crystal & symmetry & case & method & remark & result & measured \\
\hline
NaBa$_{3}$TaO$_{6}$ (sodium barium tantalum oxide) & R-3c, No. 167 & point defect Ta$_{Na}$ & r2SCAN with HSE06 band edges & further charges may be stable & transition level below conduction band (+1/0) 0.59 eV & - \\
La$_{4}$N$_{2}$Sb & Cmcm, No. 63 & - & r2SCAN & - & energy of formation -1.27 eV per atom & - \\
Ba$_{5}$N$_{6}$Si$_{2}$ & P2$_{1}$2$_{1}$2$_{1}$, No. 19 & point defect K$_{Ba}$, 4a site (0.17, 0.74, 0.23), in equilibrium with the host's decomposition products & r2SCAN with HSE06 band edges & - & formation energy with Fermi level in mid gap 1.11 eV & - \\
C22H12N4 & P-1 & - & r2SCAN+rVV10 shifted to the HSE06 gap & - & direct absorption at 589 nm 40 per μm & - \\
Bi$_{2}$MnO$_{8}$Te & C2/m, No. 12 & - & r2SCAN+U & - & nearest neighbours (Mn–O) 1.88 Å; nearest neighbours (Te–O) 1.92 Å; nearest neighbours (Bi–O) 2.21 Å & - \\
ScVGe (scandium vanadium germanide) & I4/mmm, No. 139 & - & r2SCAN + SOC & - & magnetic anisotropy energy 0.085 meV per magnetic atom & - \\
AgMnAuO$_{4}$ (silver manganese gold oxide) & Imma, No. 74 & 197Au Mössbauer parameters & r2SCAN & - & quadrupole splitting (Au) 1.92 mm/s; field gradient Vzz (Au) 17.0 ×10²¹ V/m²; field gradient's asymmetry (Au) 0.64 & - \\
BaNi(SO4)2 & C2/m & at 300 K & r2SCAN+U & - & frequency below which heat is carried in 100 nm grains (50%) 87 cm-1 & - \\
alpha-NaFeO2-type HfN$_{2}$Sr & - & point defect v$_{Sr}$ & r2SCAN with HSE06 band edges & further charges may be stable & transition level above valence band (+4/+2) 0.24 eV; transition level below conduction band (+4/+2) 0.94 eV; transition level above valence band (+2/-2) 0.27 eV; transition level below conduction band (+2/-2) 0.92 eV & - \\
TiCoPdGa intermetallic & F-43m, No. 216 & - & r2SCAN & - & Neel temperature 59 K; mean field temperature 106 K; Curie Weiss temperature -49 K; magnon bandwidth 53 meV; fastest magnon speed 8.9 km/s; slowest magnon speed 4.9 km/s & - \\
S$_{4}$SiTe$_{4}$V$_{4}$ & F-43m, No. 216 & - & r2SCAN and PBEsol+U & - & static permittivity 14.8 & - \\
Pd$_{3}$Au$_{2}$Zn$_{2}$ intermetallic & C2/m, No. 12 & 197Au Mössbauer parameters & r2SCAN & - & quadrupole splitting (Au) 1.24 mm/s; field gradient Vzz (Au) 11.7 ×10²¹ V/m²; field gradient's asymmetry (Au) 0.13 & - \\
Er$_{2}$Pt intermetallic & Pnma, No. 62 & - & r2SCAN & - & field gradient Vzz (Pt) 16.0 ×10²¹ V/m²; field gradient's asymmetry (Pt) 0.50 & - \\
CrRhIr$_{2}$ intermetallic & Ama2, No. 40 & - & r2SCAN + SOC & - & magnetic anisotropy constant 3.21 MJ/m³; magnetic anisotropy energy 1.1 meV per magnetic atom & - \\
NbNiRuIr intermetallic & Pmmm, No. 47 & - & r2SCAN & - & field gradient Vzz (Ir) 11.9 ×10²¹ V/m²; field gradient's asymmetry (Ir) 0.23; quadrupole coupling size (Ir) 235 MHz; highest NQR line (Ir) 119 MHz & - \\
Cd$_{4}$SSe$_{3}$ & Pmn2$_{1}$, No. 31 & - & r2SCAN+rVV10 and r2SCAN & - & hole polaron mass 1.3 m_e & - \\
AgAuF$_{7}$ (silver gold fluoride) & Pnma, No. 62 & - & r2SCAN & - & field gradient Vzz (Au) -5.58 ×10²¹ V/m²; field gradient's asymmetry (Au) 0.40; quadrupole coupling size (Au) 73.8 MHz; highest NQR line (Au) 37.9 MHz & - \\
Ba$_{2}$O$_{6}$SrTe & R-3, No. 148 & vanadium substituting for Te, in the growth environment that most promotes this defect & r2SCAN with HSE06 band edges & further charges may be stable & formation energy with Fermi level at valence band top (charge +1) 0.20 eV; formation energy with Fermi level at valence band top (charge 0) 2.14 eV; formation energy with Fermi level at valence band top (charge -1) 3.72 eV; formation energy with Fermi level at valence band top (charge -2) 7.75 eV & - \\
antifluorite Na$_{2}$Se & - & point defect As$_{Se}$, in the growth environment that most promotes this defect & r2SCAN+rVV10 with HSE06 band edges & - & formation energy with Fermi level at valence band top (charge +3) 0.87 eV; formation energy with Fermi level at valence band top (charge +2) 0.46 eV & - \\
Pd$_{2}$AuBi intermetallic & P4/mmm, No. 123 & - & r2SCAN & - & quadrupole coupling size (Au) 111 MHz; highest NQR line (Au) 55.5 MHz & - \\
BaFSbTe$_{2}$ & P4/nmm, No. 129 & - & r2SCAN+rVV10 shifted to the HSE06 gap & - & onset of direct absorption at 10 per μm 0.54 eV & - \\
Ba$_{4}$O$_{3}$ (barium oxide) & P-43m, No. 215 & point defect v$_{O}$ & DD-RSH-CAM & - & transition level above valence band (0/-1) 0.29 eV; transition level below conduction band (0/-1) 0.14 eV & - \\
Sr$_{3}$NiAg intermetallic & C2/m, No. 12 & - & r2SCAN & - & field gradient Vzz (Ni) -2.48 ×10²¹ V/m²; field gradient's asymmetry (Ni) 0.15; quadrupole coupling size (Ni) 9.70 MHz; highest NQR line (Ni) 4.87 MHz & - \\
Ni$_{x}$Co$_{1-x}$TiO$_{3}$ (x = 0.75) & R-3, No. 148 & random substitutional alloy & r2SCAN+U & - & mixing energy 0.9 meV/atom; interaction parameter 0.023 eV per shared site; net spin moment 0.00 μB/atom & - \\
Pt2Au2Zn3 & C2/m & 197Au Mössbauer spectrum & r2SCAN & - & quadrupole splitting (Au) 2.16 mm/s; field gradient Vzz (Au) 20.0 ×10²¹ V/m²; field gradient's asymmetry (Au) 0.34 & - \\
PbVO3Cl & Pnma & on the r2SCAN+rVV10 structure & evGW0 & - & computed band gap 4.07 eV & band gap 2.25 eV (powder, diffuse reflectance) \\
KHg$_{2}$AlSe$_{4}$ (potassium mercury aluminum selenide) & I222, No. 23 & - & r2SCAN+rVV10 & - & field gradient Vzz (Hg) -58.9 ×10²¹ V/m²; field gradient's asymmetry (Hg) 0.14 & - \\
TaAuAl$_{2}$ intermetallic & P4/mmm, No. 123 & - & r2SCAN & - & quadrupole coupling size (Au) 386 MHz; highest NQR line (Au) 193 MHz & - \\
LiNiPt$_{2}$ intermetallic & Cmmm, No. 65 & - & r2SCAN & - & Neel temperature 278 K; mean field temperature 323 K; Curie Weiss temperature 131 K & - \\
EuAuAl intermetallic & Pnma, No. 62 & - & r2SCAN & - & field gradient Vzz (Au) 23.0 ×10²¹ V/m²; field gradient's asymmetry (Au) 0.25 & - \\
Hf$_{5}$CuPb$_{3}$ intermetallic & P6$_{3}$/mcm, No. 193 & neutral point defect v$_{Pb}$, Pb-rich & r2SCAN & ends as Cu on Pb's site beside a vacancy of Cu & change of net moment 0.0 μB & - \\
MnPd$_{6}$Cu$_{2}$ intermetallic & C2/m, No. 12 & - & r2SCAN + SOC & - & orbital moments (spins along [0.34 0 1], Mn) 0.013 μB; orbital moments (spins along [0.34 0 1], Cu) 0.002 μB; orbital moments (spins along b, Mn) 0.017 μB & - \\